At the PBE level, the (010) facet of Ta₃CN₂ (Ama2) (13.6 Å thick film) shows a mean distance to the nearest neighbour of 2.065 Å, a distance between the film's outermost nuclei of 12.64 Å and a shortest distance between two atoms of 1.960 Å.
At the PBE+D3 level, the (110) surface of B2 AuMg (Pm-3m) (9.2 Å film) (remark: doubtful: it includes the strain energy of another functional's geometry) shows a surface energy of 1.5 J/m².
According to r2SCAN+D3(BJ), the (112̄0) facet of KO₃Cl phase II (8.6 Å thick film) has a surface energy of 0.3 J/m².
At the PBEsol level, FeB-type TiSi shows a volume of 14 Å³ per atom.
At the PBE level, the (100) facet of CeFeCoGe₂ (I4̄m2) (8.0 Å thick film) (remark: doubtful: it includes the strain energy of another functional's geometry) shows a surface energy of 1.7 J/m².
According to HSE06@PBE, CaFCl (P3m1) has a computed band gap of 6.4 eV.
According to PBEsol, Mg₄AsBr₄Cl (P6̄) has a bulk modulus of 31 GPa.
According to PET-MAD-S 1.6 (machine-learned potential), the (001) facet of bcc In (5.6 Å thick film) has a surface energy of 0.5 J/m². Measurements on In (phase not stated) find a mean surface energy of 0.674 J/m² (high temperature, printed temperature unit doubtful).
At the LAK level, the (100) facet of SiO₂ (Pna2₁) (5.1 Å thick film) shows an ionization potential of 8.8 eV. In experiments on SiO2 (amorphous), the ionisation energy is 9.4 eV.
According to rev-vdW-DF2, a sheet of CrAlO2Cl2 (Pmm2) (1 layer) has an energy of formation of -2.1 eV per atom.
According to r2SCAN, the (110) facet of YScInN₃ (I4mm) (7.0 Å thick film) has a computed band gap of 1.2 eV.
According to PET-OMat-S (machine-learned potential), Li4NI (R-3m) has a shear modulus (Hill average) of 34.73 GPa, a Young's modulus (Hill average) of 78.04 GPa, an elastic constant C11 of 74.30 GPa, an elastic constant C12 of 32.00 GPa, an elastic constant C13 of -6.92 GPa and an elastic constant C33 of 126.5 GPa.
At the PBE+D3(BJ) level, Br substituting for Te (site 1 of 6) in Bi3SbTe6 (Cm) (1 in 18) shows a substitution energy of -0.4 eV.
At the LDA level, an ultrathin sheet of Ga₂SeS (P3̄m1) (4 layers thick) shows an ionization potential of 5.8 eV.
According to PBEsol, Nb₂Cr₂CN (P4mm) has a density of states within about 0.2 eV of the Fermi level of 0.430 states/eV per atom, a shear modulus (Hill average) of 170.1 GPa, a Young's modulus (Hill average) of 428.9 GPa, an elastic constant C11 of 541.5 GPa, an elastic constant C12 of 228.3 GPa and an elastic constant C13 of 157.9 GPa.
According to PBEsol, the neutral As vacancy (next to 2 Al and 2 Ga) in InGaAlAs₃ (Imm2) (30-atom supercell) has a computed widest gap near the Fermi level of 0.703 eV and a computed gap between filled and empty levels of 0.000 eV.
At the r2SCAN+D3(BJ) level, an ultrathin sheet of W₂MoS₄Se₂ (Cm) (2 layers thick) (remark: doubtful) shows an electron affinity of 4.0 eV.
According to MACE-MPA-0 (machine-learned potential), a sheet of MnPtSeS3 has an energy of mixing from MnPtS4 and MnPtSe4 as such sheets of -1.045 meV/atom.
At the PBE level, the (110) facet of CaF2-type NiSi₂ (15.2 Å thick film) (remark: doubtful: it includes the strain energy of another functional's geometry) shows a surface energy of 1.0 J/m².
At the PET-OMat-S (machine-learned potential) level, IrNiSi₂ (Pmn2₁) shows a lowest optical phonon at the zone centre (negative if imaginary) of 94.38 cm⁻¹.
At the PBEsol level, KNi₂Se₂ (I4/mmm) shows a density of states within about 0.2 eV of the Fermi level of 1.074 states/eV per atom.
At the PBEsol level, the (112̄0) facet of InAl₂P₂As (P3m1) (6.0 Å thick film) shows an ionization potential of 5.5 eV.
According to MACE-MPA-0 (machine-learned potential), TcNi (P4/mmm) (remark: doubtful: the cell and its end members may not have kept one structure) has an energy of mixing from Tc and Ni in the Fm-3m structure of -7.383 meV/atom.
According to PBEsol, the (112̄0) facet of Cd₄SSeTe₂ (R3m) (11.0 Å thick film) has a surface energy of 0.3 J/m².
At the PBEsol level, the (112̄0) facet of CdZn₄Se₅ (R3m) (4.0 Å thick film) shows an electron affinity of 3.5 eV.
At the PBE level, the (112̄0) facet of SnGe₅ (P3m1) (H-terminated 8.4 Å slab) shows a computed band gap of 0.7 eV.
According to LDA, the (001) facet of MgPb (Pmma) (5.3 Å thick film) has a density of states within about 0.2 eV of the Fermi level of 0.513 states/eV per atom.
At the LDA level, InSb (Pmmn) (remark: doubtful) shows a volume of 27 Å³ per atom. In experiments on InSb (F-43m), the volume is 34.12 Å³/atom (diffraction).
According to r2SCAN+D3(BJ)-ATM, the neutral N vacancy (next to 1 Al, 2 Ga and 1 Sc) in ScGaAl₂N₄ (Pm) (32-atom supercell) has a net spin moment of the cell of 1 μB and a largest spin moment on one atom of 0.087 μB.
At the PBEsol level, the (0001) facet of hcp Ag (P6₃/mmc) (21.1 Å thick film) shows a surface energy of 1.0 J/m². In the lab, Ag (Fm-3m) shows a mean surface energy of 1.086 J/m².
According to EAM (force field), the (001) facet of TaW₆ (C2/m) (14.0 Å thick film) has a surface energy of 3.0 J/m².
At the PBE+D3(BJ) level, Ag2S (Cmcm) shows a computed widest gap near the Fermi level of 1.145 eV and a computed gap between filled and empty levels of 1.145 eV. In experiments on Ag2S (P21/c), the band gap is 0.92 eV (powder, diffuse reflectance spectroscopy).